Simulation summary

Calculations on Ba2 In3 Mg1 in Cm with HSE06 yield a volume of 33.1 Å³ per atom. Calculations on NaLiCdO2 in C2/m (+2.25% biaxial strain in the (001) plane) with MACE-MPA-0 (machine-learned potential) yield a volume of 14.2 Å³ per atom. With r²SCANh+SOC, we obtain for ordered Hg0.25Zn0.75S0.75Te0.25 in R3m a volume of 22.9 Å³ per atom. Calculations on Al1 Hf2 Si2 in Immm ((010) biaxial strain, ε = -0.8%) with HSE03 yield a volume of 16.6 Å³ per atom. Calculations on C1 Ge1 La1 Pd1 in P4/nmm with optPBE-vdW yield a volume of 18.8 Å³ per atom. With r2SCAN, we obtain for Mg1 Pd1 Sr1 in P-6m2 a volume of 27.0 Å³ per atom. Calculations on B4 Ca2 Co4 N1 O1 in Cmmm (uniaxial [100] strain of +2.4%) with r2SCAN yield a volume of 10.4 Å³ per atom. Calculations on chalcopyrite AgTlSe2 in I-42d with r2SCAN yield a volume of 29.3 Å³ per atom. Measurements on AgTlSe2 (P-31m) find a volume of 28.01 Å³/atom (diffraction).